DFT results

LDA run on KScS2 (P63/mmc) finished: static dielectric constant κ = 14.0
PBEsol run on orthorhombic HfSiO4 (Cmmm), on the lattice of TiSiO4 finished: static dielectric constant κ = 16.6; vs observed: unstrained HfSiO4 (I41/amd): static permittivity 9.71 (powder, LCR meter at 1 MHz)
PBEsol run on beta-cristobalite SiO2 (Fd-3m) finished: static dielectric constant κ = 3.8; vs observed: SiO2 (amorphous, fused quartz): static permittivity 3.78 (at 1 kHz)
PBEsol run on orthorhombic ordered Sc0.6In0.4N (Immm), +3% biaxial strain in the (100) plane, other dimensions held (remark: doubtful) finished: static dielectric constant κ = 76.6
r2SCAN+D3(BJ) run on monoclinic CsScH2P2O8 (P21/c), +4.5% uniaxial strain along [100], other dimensions held finished: static dielectric constant κ = 8.5
PBEsol run on monoclinic K3GaH2F4 (C2/m) finished: static dielectric constant κ = 8.7
PBEsol run on SnGe2SiO8 (Cmmm) finished: static dielectric constant κ = 14.7
PBEsol run on rhombohedral ZnAlPSe (R3m) finished: static dielectric constant κ = 10.3
PBEsol run on monoclinic NaHSe (Cc) finished: static dielectric constant κ = 5.2
r2SCAN+D4 run on monoclinic Cs2UO2Cl4 (C2/m), +1.5% biaxial strain in the (001) plane finished: static dielectric constant κ = 6.0
PBEsol run on hexagonal YAuO2 (P63/mmc), +1% biaxial strain in the (0001) plane, other dimensions held finished: static dielectric constant κ = 12.3
PBEsol run on tetragonal NaMgSb (P4/nmm), +2% uniaxial strain along [110] (remark: doubtful) finished: static dielectric constant κ = 17.7
PBEsol run on cubic LiTaOsSn (F-43m) finished: static dielectric constant κ = 37.8
PBEsol run on tetragonal CsNa2NbO4 (I-42m) finished: static dielectric constant κ = 6.9
PBEsol run on CsH (Pm-3m) finished: static dielectric constant κ = 13.7
PBEsol run on KHgSe (C2/m), on the lattice of KHgS (remark: doubtful) finished: static dielectric constant κ = 13.7